Calculated properties

With MS0, we obtain for neutral antisite chromium on the selenium sublattice in CrAsSe in Pca2₁ (24-atom host supercell, chemical potentials taken from the elemental phases) (remark: doubtful: it includes the strain energy of another functional's geometry) a defect formation energy of 5.40 eV. With HSE12s, we obtain for Cd substituting for Cu in Co2CuAl3 in P4/mmm (1 in 4) (remark: doubtful: it relaxed to a cell whose proportions differ from the given one's by over 8%) a density of states within about 0.4 eV of the Fermi level of 0.234 states/eV per atom. With DFT-LDA, we obtain for the (110) face of Pt₄Ni in I4/m (4.3-Å-thick slab) a calculated band gap of 0.00 eV. With r2SCAN meta-GGA, we obtain for Ti₂RuB₂ in P4/mbm an energy of formation of -0.96 eV per atom. With HSE06 hybrid DFT, we obtain for the (100) surface of CoTi2S4 in C2/m (16.4 Å film) (remark: doubtful) a work function of 2.88 eV. With SevenNet-0 (machine-learned potential), we obtain for NaReF₆ in Fm3̄m a longitudinal speed of sound in a polycrystal of 3.307 km/s, a transverse speed of sound in a polycrystal of 1.624 km/s and an elastic Debye temperature of 202.6 K. With DFT (PBEsol), we obtain for a neutral vacant lanthanum site in LaYPd₂ in P4/mmm (32-atom host supercell, chemical potentials taken from the elemental phases) (remark: doubtful) a defect formation energy of 1.28 eV. With DFT-LDA, we obtain for a neutral vacant phosphorus site (site 2 of 2) in ZrP (zirconium monophosphide) in R3m (supercell of 28 atoms) a density of states within about 0.4 eV of the Fermi level of 0.401 states/eV per atom. Calculations on Al₃BAs₂P₂ in Cm with mBJ yield a mean electron mass of 0.39 electron masses. Calculations on Al₂Ge₂O₇ in P2₁/c with DFT (PBEsol) yield a volume of 11.5 Å³ per atom. Experiment gives Al2Ge2O7 (C2/c) a volume of 11.39 Å³/atom (diffraction). Calculations on Mg8Ag6AlGa in I4/mmm with SevenNet-l3i5 (machine-learned potential) yield an energy of formation of -0.19 eV per atom. With DFT (PBEsol), we obtain for a molybdenum substitutional on vanadium in Zr₂VCN₂ in P3m1 (substitution level 1/4) a substitution energy of 0.96 eV.